* Mo2SbTi (space group Ama2): DFT-r2SCAN volume 17 Å³/atom
* tantalum pentoxide (space group C2/m), 9 GPa: DFT (LDA) volume 13 Å³/atom [experimental value: Ta2O5 (Pmmm) at ambient pressure: volume 12.73 Å³/atom (diffraction)]
* GeSi3 (space group R3m), +1.6% (0001) biaxial strain: Tersoff (force field) volume 21 Å³/atom
* tungsten digermanide (space group I4/mmm), -2% (001) biaxial strain: OFR2 volume 15 Å³/atom